First-principles data

## Lu2Y2GaN5 (space group R-3m)
AM05 results
remark: doubtful: the gap is so narrow that the bands may be inverted
m_h* (harmonic average over directions): 0.460 m₀

## BaCdCO3F2 (space group P63/m)
r2SCAN+D4 results
m_h* (harmonic average over directions): 2.447 m₀

## rock salt GeSe
PBEsol+SOC results
E_f: -0.25 eV/atom
lab value: GeSe (Pnma): formation enthalpy -50.3 kJ/mol (298.15 K, fluorine combustion calorimetry)

## potassium silver gallium sulfide (KAgGa2S4) (space group I-42m)
AM05 results
m_e*: 0.20 m₀

## Rb3KCl4F4 (space group Amm2)
r2SCAN+rVV10 results
E_f: -2.06 eV/atom

## CdCa2TeO6 (space group Fm-3m)
hybrid DFT (HSE06) results
calculated smallest direct gap: 3.549 eV
lab value: CdCa2TeO6 (P21/c): band gap 3.9 eV (powder, diffuse reflectance)

## Cu2AgPSe4 (space group I-42m)
DFT (PBEsol) results
softest optical mode frequency at q = 0 (negative if unstable): 17.15 cm-1
direction-averaged lattice contribution to the thermal conductivity at 300 K: 0.845 W/(m K)
in-plane (⊥ c) lattice thermal conductivity at 300 K: 0.901 W/(m K)
lattice thermal conductivity κ_L along c at 300 K: 0.735 W/(m K)
mean κ_lat of the monoisotopic crystal at T = 300 K: 0.848 W/(m K)

## BCl3 (space group P63/m), pressure: 2 GPa
PET-OMat-S+D3(BJ) (machine-learned potential) results
softest optical mode frequency at q = 0 (negative if unstable): 29.67 cm-1

## strontium cadmium oxide (SrCd3O4) (space group Pm-3m), in the unit cell of Cd3HgO4
TASK results
calculated smallest direct gap: 1.526 eV

## platinum gallium germanide (Pt4GaGe) (space group P4/mmm)
DFT (PBEsol) results
mean density of states in a window of roughly ±0.2 eV centred on E_F: 0.164 states/eV per atom
G_H: 68.52 GPa
Young's modulus (Voigt–Reuss–Hill average): 184.9 GPa
C11: 290.7 GPa
C12: 174.4 GPa
C13: 147.5 GPa

## NaBrF2 (space group P63/mmc), -1.5% axial strain along [0001] at fixed cross-section
BEEF-vdW results
calculated smallest direct gap: 1.630 eV

## GaAlAsSb (space group Pmm2), at 1.5 GPa
DFT (r2SCAN) results
a-axis length: 4.154 Å
b-axis length: 4.157 Å
c: 5.873 Å
crystal density: 4.804 g/cm³
average nearest-neighbour interatomic distance: 2.510 Å
d_min(As–first shell): 2.475 Å

## GaS (space group R-3m)
DFT (LDA) results
softest optical mode frequency at q = 0 (negative if unstable): 73.09 cm-1

## TiCuAl4 intermetallic (space group P4/mmm)
DFT (LDA) results
cell volume per atom: 17.2 A^3/atom

## vanadium titanium oxide (V4TiO8) (space group C2/m), in the unit cell of Al4TiO8
DFT (r2SCAN) results
average nearest-neighbour interatomic distance: 1.897 Å
d_avg (V site to first-shell neighbours): 1.964 Å

## Pt4SnS3Se7 (space group P3m1)
rVV10 results
E_f: -0.36 eV/atom

## rock salt InSe (space group Fm-3m), ε_biax = +2.25% in the (001) plane
hybrid DFT (HSE06) results
remark: without LO-TO splitting
highest-frequency Γ mode without LO–TO splitting: 128 cm-1
lab value: unstrained InSe (γ (3R), R3m): highest zone-centre phonon 225 cm⁻¹ (single crystal, A1 nonpolar mode, Raman scattering)

## Cu3AsS4 (space group P-43m), ε_biax = +2% in the (111) plane
DFT (PBEsol) results
softest optical mode frequency at q = 0 (negative if unstable): 79.25 cm-1

## Cu2TiTe3 (space group Imm2)
DFT (r2SCAN) results
crystal density: 5.679 g/cm³
average nearest-neighbour interatomic distance: 2.585 Å
a-axis length: 4.285 Å
b-axis length: 12.57 Å
c: 6.054 Å
avg. NN distance at the Ti site (4 neighbors): 2.645 Å

## ZnAl2O4 spinel (space group Fd-3m)
DFT (r2SCAN) results
cell volume per atom: 9.4 A^3/atom
lab value: volume 9.46 Å³/atom (diffraction)

## AgGeSb (space group P63mc)
hybrid DFT (HSE06) results
cell volume per atom: 23.9 A^3/atom

## LaRhP (space group I41md), -1.6% uniaxial strain along [110]
HISS+SOC results
mean density of states in a window of roughly ±0.2 eV centred on E_F: 0.359 states/eV per atom
energy relative to the unstrained structure: 2.173 meV per atom
uniaxial stress σ (positive in tension): -2.171 GPa

## tantalum molybdenum chromium oxide (TaMo2CrO6) (space group R3)
DFT (PBEsol) results
remark: doubtful
bulk modulus B: 230 GPa

## MgNi2Al intermetallic (space group P4/mmm), +2.25% [110] uniaxial strain
r2SCAN+rVV10 results
cell volume per atom: 12.8 A^3/atom